Calculated properties

## 1T-HfSe2 in P-3m1, -1% uniaxial strain along [11-20]
LDA results
lowest zone-center optical phonon frequency (negative if imaginary): 97.70 cm⁻¹

## La2Ni8InGa in P-6m2, hexagonal
r²SCAN results
average volume per atom: 15.4 Å³ per atom

## Mg2Pb in Fm-3m, cubic, +3% uniaxial strain along [001]
PW91 results
remark: without LO-TO splitting
ω_max(Γ): 196 cm⁻¹

## LiBiTiSnO6 in R3, rhombohedral, +2.25% uniaxial strain along [11-20], other dimensions held
PBEsol results
electron effective mass: 3.32 mₑ

## Cu2InAlO4 in P-3m1, trigonal, +1% biaxial strain in the (10-10) plane
PBEsol results
lowest zone-center optical phonon frequency (negative if imaginary): 54.84 cm⁻¹

## Li2Cr3SeO8 in R-3m, rhombohedral
PBEsol results
mass per unit volume: 4.368 g cm⁻³
average nearest-neighbor distance ⟨d_NN⟩: 1.965 Å
a-axis length: 5.840 Å
unit cell dimension c: 14.55 Å
average Se-site bond length (6 nearest neighbors): 1.996 Å

## ZrSnHf2Si4O16 in Immm, orthorhombic, -2.4% biaxial strain in the (001) plane
PBE results
directionally averaged hole effective mass (harmonic mean): 1.619 mₑ
energy relative to the unstrained structure: 16.22 meV per atom
average in-plane stress (tensile positive): -10.78 GPa

## W2Mo2Se5Te3 in P3m1, trigonal, -3% uniaxial strain along [11-20]
rev-vdW-DF2 results
remark: doubtful: the gap is so narrow that the bands may be inverted
directionally averaged hole effective mass (harmonic mean): 1.965 mₑ

## CoNiGeSi in P2_1, monoclinic, -1.5% biaxial strain in the (100) plane
PET-OMat-S (machine-learned potential) results
average volume per atom: 11.8 Å³ per atom

## Ta2W3MoN6 in P3m1, +1% biaxial strain in the (11-20) plane
PBE results
average volume per atom: 12.4 Å³ per atom

## L12 Fe3Pt in Pm-3m, cubic, -1% uniaxial strain along [001]
PBE results
net spin moment: 2.00 μB/atom
experimental value: unstrained Fe0.75Pt0.25 (alloy, Fm-3m): saturation moment per atom 2.02 μB (experiment)

## Ge4S2SeTe in Pm, monoclinic, -1% biaxial strain in the (001) plane
rev-vdW-DF2 results
computed energy band gap: 0.35 eV

## Hf2SnGeO8 in Immm, +1% biaxial strain in the (100) plane
PET-OMAD-S+D3(BJ) (machine-learned potential) results
energy relative to the unstrained structure: 2.493 meV per atom
average in-plane stress (tensile positive): 3.464 GPa

## Nb3W3C4 in P4mm, tetragonal, at 2.5 GPa
PET-OMat-S (machine-learned potential) results
average volume per atom: 12.3 Å³ per atom

## Ta3Mn3Al2 in R3m, rhombohedral
PBEsol results
remark: doubtful: it includes the strain energy of another functional's geometry
E_f: -0.11 eV per atom

## Ga4PAsSb2 in Cm, monoclinic, -2% biaxial strain in the (001) plane
PBE results
computed energy band gap: 0.00 eV

## monoclinic H2CdO2, -2% uniaxial strain along [100]
LDA results
average volume per atom: 9.3 Å³ per atom
experimental value: unstrained H2CdO2 (Cm): volume 9.85 Å³/atom (diffraction)

## CrFeCo2N4 in Cm, monoclinic, -1.5% biaxial strain in the (001) plane
PBEsol results
average volume per atom: 9.3 Å³ per atom

## PtSSe, sheet
PBEsol results
remark: doubtful
electron affinity (EA): 4.53 eV

## HfPtSi in F-43m, cubic, +3% uniaxial strain along [001], other dimensions held
PBE results
average nearest-neighbor distance ⟨d_NN⟩: 2.671 Å
shortest Si nearest-neighbour distance: 2.671 Å
longest Si–X distance (X = first-shell neighbor): 2.671 Å

## WV2ReS8 in P-6m2, hexagonal
PBE+rVV10L results
DOS within ~0.4 eV of E_F: 0.500 states/eV per atom
spin polarization near the Fermi level: -5.32 %
largest single-site spin moment (m_max): 0.493 μB

## BaMoSe4 in I4_1/a, tetragonal
PBEsol results
lowest zone-center optical phonon frequency (negative if imaginary): -29.87 cm⁻¹

## ZnHgS2 in P3m1, on the lattice of CdHgS2
PET-OMat-S (machine-learned potential) results
shear modulus (VRH average): 19.50 GPa
modulus of elasticity (Hill average): 48.32 GPa
elastic stiffness constant C11: 53.16 GPa
elastic stiffness constant C12: 19.78 GPa
elastic stiffness constant C13: 14.60 GPa
elastic stiffness constant C33: 74.96 GPa

## Co3Pt2Ni3 in Pm, monoclinic
PBEsol results
a-axis length: 4.500 Å
b-axis lattice constant: 2.581 Å
unit cell dimension c: 8.310 Å
mass per unit volume: 12.98 g cm⁻³
average nearest-neighbor distance ⟨d_NN⟩: 2.461 Å
conventional unit cell angle β: 100.1 °

## Ga-I
PBE results
remark: doubtful
⟨v_F⟩: 7.241 10⁵ m/s
total energy with respect to the I-43d structure: -18.63 meV per atom

## Zn4S5F3 in Imm2, orthorhombic
PBEsol results
DOS within ~0.4 eV of E_F: 0.217 states/eV per atom

## PdAu in R-3m, +0.8% biaxial strain in the (0001) plane
PBEsol results
remark: without LO-TO splitting
ω_max(Γ): 201 cm⁻¹

## D023 HfAl3 in I4/mmm
TPSS results
DOS within ~0.2 eV of E_F: 0.282 states/eV per atom

## Mg3Hg3Se5S in Cm, monoclinic
GLLB-SC results
electron effective mass: 0.09 mₑ

## FeCl3 in Pm-3m, cubic, at 8 GPa
PBE results
average volume per atom: 23.5 Å³ per atom
experimental value: FeCl3 (R-3) at ambient pressure: volume 23.04 Å³/atom (diffraction)

## PdNiSi4 in R-3m, rhombohedral
PBEsol results
mass per unit volume: 5.301 g cm⁻³
average nearest-neighbor distance ⟨d_NN⟩: 2.365 Å
a-axis length: 3.938 Å
unit cell dimension c: 19.41 Å
average Pd-site bond length (8 nearest neighbors): 2.465 Å

## NbSn3S4Se4, sheet
PBE results
average nearest-neighbor distance ⟨d_NN⟩: 2.584 Å
thickness excluding van der Waals radii: 3.404 Å
a-axis length: 3.710 Å
b-axis lattice constant: 13.24 Å
average Nb-site bond length (6 nearest neighbors): 2.567 Å